Computed values

[DFT (PBEsol)] RuPd₇Pt in No. 44 (remark: doubtful: the cells may be in different spin or electronic states, so their differences needn't come from the stated change): V/N = 14 Å3/atom
[DFT (r2SCAN)] ZrPtIn in No. 216, substitutional Co on the Pt site, 1 of 8 replaced (remark: doubtful: the average over energy may be far from the value at the Fermi level itself, and can even change the other way): near-Fermi-level density of states (DOS, window half-width ≈ 0.4 eV) = 1.193 states/eV per atom
[EAM (force field)] ZrTiPd in No. 123 (remark: doubtful: it relaxed to a cell whose proportions differ from the given one's by over 8%): c44 = 67.95 GPa, Poisson's ratio ν_H in the Hill approximation = 0.413, v_L (polycrystal) = 4.929 km s⁻¹, speed of sound (shear waves, polycrystal) = 1.898 km s⁻¹, Debye temperature (elastic) = 240.6 K
[r2SCAN+D3(BJ)-ATM] HfPd₅Zn in No. 123, neutral Pd monovacancy (12-fold site), 28-atom supercell: near-Fermi-level density of states (DOS, window half-width ≈ 0.4 eV) = 0.398 states/eV per atom
[r2SCAN+SOC] BaPdP in P-6m2, neutral Ba vacancy, 24-atom cell, from the pure elements: energy of formation = 4.4 eV
[DFT (PBEsol)] Ir2Sn3 in C2/c, (010) surface, 9.0 Å film: E_surf = 1.1 J/m²
[DFT (r2SCAN)] CsRb₃Sr₄Sb₄ in No. 107: formation energy per atom = -1.0 eV per atom
[SevenNet-0 (machine-learned potential)] RuAl₂ in No. 139, substitutional Ag on the Al site, 1 of 18 replaced: ΔE_sub = 1.7 eV
[DFT (r2SCAN)] Ba2LaTaO6 in R-3, Sr substituting for Ta, 1 in 4: total spin magnetic moment of the cell = 3 Bohr magnetons, largest local magnetic moment (spin contribution) = 0.415 Bohr magnetons
[hybrid DFT (HSE06)] (101̄0)-oriented Sc₃RhGa₃Si₂ surface in No. 189, film 5.7 angstroms in thickness: calculated E_gap = 0.0 eV
[rVV10] W₂TiMoTe₈ in No. 1, substitutional Al on the Mo site, 1 of 4 replaced: ΔE_sub = 0.7 eV
[DFT (r2SCAN)] SnGe2Si5 in I-42m: directional harmonic mean hole mass ⟨1/m_h*⟩⁻¹ = 0.163 m₀, median photon energy of the optical transitions = 3.863 eV
[DFT (PBEsol)] (1 1 0)-oriented Pt₈Ga surface in No. 139, film 11.7 angstroms in thickness: near-Fermi-level density of states (DOS, window half-width ≈ 0.2 eV) = 1.067 states/eV per atom
[PET-OMAD-S (machine-learned potential)] SnGe₄SSe₄ in No. 160: V/N = 22 Å3/atom
[optB88-vdW] Ba₂HfMoO₆ in No. 225, neutral Mo-on-Hf antisite defect, 40-atom supercell (remark: doubtful): near-Fermi-level density of states (DOS, window half-width ≈ 0.4 eV) = 0.360 states/eV per atom, spin polarization near the Fermi level = 13.20 %, total spin magnetic moment of the cell = 1.018 Bohr magnetons, largest local magnetic moment (spin contribution) = 0.988 Bohr magnetons
[r2SCAN0] spinel GeCu₂O₄, substitutional Nb on the Cu site, 1 of 8 replaced (remark: doubtful): calculated largest eigenvalue gap in the neighborhood of the Fermi level = 2.162 eV
[r2SCAN+D4] CdZn₃Se₄ in No. 38, substitutional Br on the Se site (next to 2 Cd and 2 Zn), 1 of 16 replaced: calculated largest eigenvalue gap in the neighborhood of the Fermi level = 1.471 eV, calculated energy separation between the highest filled and lowest empty states = 0.000 eV; vs expt.: CdZn3Se4 (alloy, F-43m): band gap 2.46 eV (film, 15 K, photoluminescence)
[hybrid DFT (HSE06)] (1 1 0)-oriented Sc₂RhZn surface in No. 225, film 9.2 angstroms in thickness: work function Φ = 3.6 eV
[DFT (PBEsol)] Hf₃Mn₃GaSb₂ in No. 189: magnetic moment = 0.8 μB/atom
[r2SCAN+D3(BJ)] V₂Pt₂S₃Se₅ in No. 8, substitutional Te on the S site (site 2 of 3), 1 of 6 replaced: lattice constant a = 24.19 Å, lattice parameter b = 3.567 Å, c-axis lattice parameter = 5.880 Å, average distance from the dopant site to its 3 nearest neighbors = 2.641 Å, atomic volume change ΔΩ/Ω_0 = 3.094 %
[SevenNet-0 (machine-learned potential)] (1 0 0)-oriented Y₅TeSe₅ surface in No. 12, film 12.2 angstroms in thickness: E_surf = 1.0 J/m²
[r2SCAN+D3(BJ)] VSnPtSe₆ in No. 8: lattice constant a = 19.48 Å, lattice parameter b = 3.695 Å, c-axis lattice parameter = 5.612 Å, volumetric mass density = 6.893 g/cm³, ⟨d_NN⟩ = 2.537 Å, cell angle beta (conventional cell) = 90.84 degrees
[DFT (PBEsol)] (101̄0)-oriented SnGe surface in No. 186, 11.2-Å-thick slab passivated with hydrogen: electron affinity χ = 4.1 eV
[r2SCAN+D3(BJ)-ATM] Fr2HCl in R-3m, neutral Cl vacancy, 28-atom cell, from the pure elements (remark: doubtful: it includes the strain energy of another functional's geometry): energy of formation = 4.7 eV